Simulation summary

HfZrS4 [P-3m1]
functional: r2SCAN+rVV10
calculated lowest direct bandgap: 1.830 eV

rhombohedral Pb₅S₃Se₂ [R3̄m, no. 166]
functional: DFT-HSE06
calculated lowest direct bandgap: 0.709 eV

hexagonal diamond Si, -1% isotropic strain within the (101̄0) plane
functional: GW (G₀W₀@LDA)
calculated lowest direct bandgap: 1.438 eV
measured: unstrained Si (diamond, Fd-3m): smallest direct gap 3.4 eV (approximate)

cubic Sr₂HfSnO₆ [Fm3̄m, no. 225]
functional: DFT-r2SCAN
calculated lowest direct bandgap: 4.903 eV

trigonal GeSi₄C₅ [P3m1, no. 156], -0.5% isotropic strain within the (0001) plane
functional: PBE+D3
calculated lowest direct bandgap: 2.810 eV

tetragonal LiCuIn₂Se₄ [I4̄, no. 82], -0.5% isotropic strain within the (001) plane
functional: DFT-PBEsol
calculated lowest direct bandgap: 0.449 eV
measured: unstrained LiCuIn2Se4 (alloy, I-42d): band gap 1.5 eV

monoclinic SnPtS₂Se₂ [P2/m, no. 10]
functional: DFT-r2SCAN
calculated lowest direct bandgap: 0.846 eV

orthorhombic Sn₂SSe [Pmn2₁, no. 31], +3% biaxial strain in (010), no Poisson relaxation
functional: DFT-HSE06
calculated lowest direct bandgap: 1.575 eV

tetragonal In₄AlP₂As₃ [I4̄m2, no. 119]
functional: DFT-r2SCAN
calculated lowest direct bandgap: 0.857 eV

orthorhombic AlBAs₂ [I2₁2₁2₁, no. 24], -3% strain applied along the [001] axis
functional: HSE06@PBE
calculated lowest direct bandgap: 1.209 eV

WSSe, two-dimensional crystal, uniaxial strain of +1% in the sheet plane, transverse to the shortest primitive vector
functional: PBE0@PBE
calculated lowest direct bandgap: 2.856 eV

tetragonal Rb₂MgZnF₆ [P4/mmm, no. 123], +1.5% isotropic strain within the (001) plane
functional: PBE+D4
calculated lowest direct bandgap: 5.952 eV